First-principles data

| crystal | space group | lab value | theory | volume [Å³/atom] |
|---|---|---|---|---|
| SbAs3 | Fdd2 | - | r²SCAN+D3(BJ) | 23.6 |
| AlInGa10P8As4 | Cm | - | DFT-r2SCAN | 21.5 |
| TiAu<sub>2</sub>Al | Fm-3m, #225 | - | r²SCAN+SOC | 16.4 |
| Ru<sub>3</sub>CoAl<sub>4</sub> | I4/mmm, #139 | - | SevenNet-l3i5 (machine-learned potential) | 13.2 |
| C40 CrSi<sub>2</sub> | P6<sub>2</sub>22, #180 | volume = 12.02 Å³/atom (diffraction) | DFT-r2SCAN | 11.6 |
| Ag<sub>2</sub>SiTe<sub>3</sub> | Cm, #8 | - | r²SCAN+D3(BJ) | 29.9 |
| ScPtSn | F-43m, #216 | ScPtSn (P-62c): volume = 19.13 Å³/atom (diffraction) | DFT-PBEsol | 21.2 |
| ScBiO3 | Pnma | ScBiO3 (C2): volume = 13.73 Å³/atom (diffraction) | DFT-PBEsol | 12.9 |
| Cd<sub>2</sub>ZnS<sub>2</sub>Te | P3m1, #156 | - | r²SCAN+D3(BJ) | 26.0 |
| HgNO3I | Pnma | - | r²SCAN+D3(BJ) | 20.3 |
| Sc6SbSe5 | C2/m | - | DFT-PBEsol | 20.5 |
| GaGe<sub>3</sub>C<sub>3</sub>N | Pm, #6 | - | PET-OMAD-S (machine-learned potential) | 11.8 |
| SrPtZn | P63/mmc | - | AM05 | 22.9 |
| Zn2PbTe4 | Fmm2 | - | PET-OMAD-S (machine-learned potential) | 30.8 |
| Rh<sub>2</sub>Pd<sub>7</sub> | P-31m, #162 | - | DFT-r2SCAN | 14.6 |
| Y<sub>2</sub>Ge<sub>5</sub> | Pmmn, #59 | - | PET-OMat-S (machine-learned potential) | 21.2 |
| SrLa<sub>2</sub>P | R3m, #160 | - | DFT-r2SCAN | 40.3 |
| Hf<sub>4</sub>Te<sub>3</sub>SeH<sub>4</sub>I<sub>4</sub> | R3m, #160 | - | rVV10 | 22.8 |
| Sc<sub>2</sub>AsTe | P6<sub>3</sub>/mmc, #194 | - | DFT-r2SCAN | 22.8 |
| W5Ta3Mo | Imm2 | - | DFT-PBEsol | 16.2 |
| Ru4RhAl5 | P4/mmm | - | DFT-r2SCAN | 13.2 |
| Mg<sub>2</sub>Sn<sub>3</sub>O<sub>8</sub> | C2/m, #12 | - | DFT-HSE06 | 12.4 |
| SrAl<sub>2</sub>O<sub>4</sub> | C2, #5 | SrAl2O4 (P21): volume = 13.71 Å³/atom (diffraction) | SevenNet-0+D3(BJ) (machine-learned potential) | 13.9 |
| MgAuZn<sub>2</sub> | I4/mmm, #139 | - | PET-MAD-S 1.6 (machine-learned potential) | 15.8 |